Computed values

Calculations on ordered KI1.5Br0.5 (#12) with GGA-PBEsol yield a highest zone-centre vibration of the computed cell of 175.2 cm⁻¹.

Calculations on NiFeZr4 (#123) with HSE yield a calculated band gap of 0.00 eV.

Calculations on Ba6SiGeO2 (#44) (2 GPa) with LDA yield a lowest optical phonon at the zone centre (negative if imaginary) of 14.04 cm⁻¹.

With GFN1-xTB (tight binding), we obtain for B2PAs (Pmc21) (+2.4% biaxial strain in the (001) plane, other dimensions held) an energy relative to the unstrained cell of 17.97 meV/atom and a mean in-plane stress, positive in tension of 9.037 GPa.

Calculations on Mg2LaTaO6 (P21/c) with r²SCAN yield a volume of 12.4 Å³ per atom.

Calculations on AgNaH3 (#139) with PET-OMat-S (machine-learned potential) yield a shear modulus (Hill average) of 28.82 GPa, a Young's modulus (Hill average) of 74.15 GPa, an elastic constant C11 of 94.44 GPa, an elastic constant C12 of 42.19 GPa, an elastic constant C13 of 36.08 GPa and an elastic constant C33 of 102.9 GPa.

Calculations on Sc3SbGa4O12 (#3) with GGA-PBEsol yield a bulk modulus of 116 GPa.

With r2SCAN+SOC, we obtain for Rh5Mo3 (#38) a volume of 14.2 Å³ per atom.

With HISS+SOC, we obtain for BaTaNbF6 (P312) (remark: doubtful) a hole mass (harmonic mean over directions) of 0.147 m_e.

Calculations on Zr2In2Ag2Te3Se3 (#6) with GGA-PBEsol yield a volume of 26.5 Å³ per atom.

With WC, we obtain for VNbF6 (#139) ((001) in-plane biaxial strain of +4.5%) a density of states within about 0.4 eV of the Fermi level of 0.488 states/eV per atom and a largest spin moment on one atom of 2.436 μB.

Calculations on TaWN (P31m) (on the lattice of TaNbN) with HSE yield a calculated band gap of 0.00 eV.

Calculations on Sn2Ag2Ba (#139) ((100) in-plane biaxial strain of +0.75%) with TM yield a volume of 26.3 Å³ per atom. Experimentally, unstrained Sn2Ag2Ba (I4/mmm) has a volume of 26.26 Å³/atom (diffraction).

Calculations on BiSb3P4S4 (#1) with r2SCAN+D3(BJ) yield a mean distance from Bi to its 2 nearest neighbours of 2.642 Å.

With HSE, we obtain for NbTaSi3C5 (#156) (1.5 GPa) (remark: doubtful: the average over energy may be far from the value at the Fermi level itself, and can even change the other way) a density of states within about 0.2 eV of the Fermi level of 0.255 states/eV per atom.

With PET-MAD-S 1.6+D3(BJ) (machine-learned potential), we obtain for beryllium selenide (BeSe) (#129) a mean lattice thermal conductivity at 300 K of 30.62 W/(m K), a lattice thermal conductivity across the c axis at 300 K of 45.20 W/(m K), a lattice thermal conductivity along the c axis at 300 K of 1.446 W/(m K) and a mean lattice thermal conductivity at 300 K with a single isotope of each element of 33.70 W/(m K).

Calculations on Cu2TiMg (#123) with GGA-PBEsol yield a Drude plasma energy (in the basal plane) of 4.561 eV, a Drude plasma energy (along c) of 4.860 eV, a resistivity times mean free path, ρλ (mean over directions) of 10.89 10⁻¹⁶ Ω m², a resistivity times mean free path, ρλ (in the basal plane) of 10.82 10⁻¹⁶ Ω m², a resistivity times mean free path, ρλ (along c) of 11.03 10⁻¹⁶ Ω m² and a Poisson's ratio (Hill average) of 0.320.

Calculations on Nb2B (R3m) with r²SCAN yield a density of states within about 0.2 eV of the Fermi level of 0.669 states/eV per atom.

With GGA-PBEsol, we obtain for ZnWN2 (P63mc) a bulk modulus of 266 GPa.

Calculations on GaW4C2As (#187) with PET-OMAD-S (machine-learned potential) yield a formation energy of 0.08 eV per atom.

With r²SCAN, we obtain for HfNi2Si2 (I4/mmm) a lowest optical phonon at the zone centre (negative if imaginary) of 139.1 cm⁻¹.

With PET-OMat-S (machine-learned potential), we obtain for SnInRhRu (#216) a formation energy of -0.20 eV per atom.

Calculations on ordered Ga0.25Al0.75As (#10) with HSE yield a volume of 18.3 Å³ per atom.

Calculations on SnZrO4 (#15) with r²SCAN yield a volume of 11.5 Å³ per atom.

With BEEF-vdW, we obtain for Zn2Au2Sr (#69) a volume of 22.9 Å³ per atom.

Calculations on Sn3CuBa (#107) ((100) in-plane biaxial strain of +1%) with LDA yield a calculated band gap of 0.00 eV.

With GGA-PBEsol, we obtain for Ti3N2 (R-3c) (on the lattice of Zr3N2) a density of states within about 0.2 eV of the Fermi level of 0.607 states/eV per atom.

Calculations on AgLi2PSe2S2 (#42) with GGA-PBEsol yield a volume of 20.9 Å³ per atom.

With GGA-PBEsol, we obtain for In4ZnCdO8 (#216) (remark: without LO-TO splitting) a highest zone-center phonon frequency of 612 cm⁻¹.

With r2SCAN+SOC, we obtain for SnSrF6 (#225) a volume of 21.0 Å³ per atom.

Calculations on W2BiLiO8 (#82) with r²SCAN (remark: without LO-TO splitting) yield a highest zone-center phonon frequency of 917 cm⁻¹.

With r²SCAN, we obtain for Ga4Co3Mn (#123) (ε = +3% along [001], all other strain components zero) a lowest optical phonon at the zone centre (negative if imaginary) of 79.14 cm⁻¹.